Calculated properties

With MACE-MPA-0+D3(BJ) (machine-learned potential), we obtain for iodine replacing sulfur (I(S)) (site 1 of 4) in triclinic Mo4S4Se3Te in P1 (sublattice concentration 1/8) an energy of substitution of 1.15 eV.
With DFT (r2SCAN), we obtain for the (100) tetragonal In2AgAsSe2 surface in I-4m2 (4.3 Å thick film) an ionization potential of 4.76 eV.
Calculations on silicon replacing aluminum (Si(Al)) in monoclinic AlMnCa2O5 in Cm (sublattice concentration 1/4) with DFT (r2SCAN) yield a lattice parameter a of 7.660 Å, a b-axis length of 14.85 Å, a unit-cell parameter c of 5.281 Å, a mean dopant-site bond length (CN = 4) of 1.647 Å and a per-atom volume change ΔV/V0 of 1.451 %.
Calculations on a neutral Nb vacancy in Hf2Nb2CN3 in P4/mmm (32-atom cell, from the pure elements) with DFT-PBEsol yield a ΔEf of 2.29 eV.
Calculations on sulfur replacing oxygen (S(O)) in tetragonal Ti2Sr2AsSbOF2 in I4mm (sublattice concentration 1/4) with DFT-PBEsol yield an energy of substitution of 3.42 eV.
Experiment gives undoped NiCl2 (R-3m) a band gap of 4.7 eV (single crystal, 100 K, photoconductivity). With hybrid DFT (HSE06), we obtain for antimony replacing nickel (Sb(Ni)) in hexagonal NiCl2 in P6_3mc (sublattice concentration 1/18) a calculated largest energy gap near the Fermi level of 3.090 eV, a cell spin magnetic moment of 33 μ_B and a maximum local spin moment of 1.674 μ_B.
Calculations on the (110) surface of RuRhAl2 in Fm-3m (4.2 Å film) with DFT (LDA) (remark: doubtful: it includes the strain energy of another functional's geometry) yield a surface energy per unit area of 2.71 J/m^2.
With hybrid DFT (HSE06), we obtain for gold replacing silver (Au(Ag)) in orthorhombic In3AgNi2 in Cmmm (sublattice concentration 1/6) a density of states within about 0.4 eV of the Fermi energy of 0.329 states/eV per atom.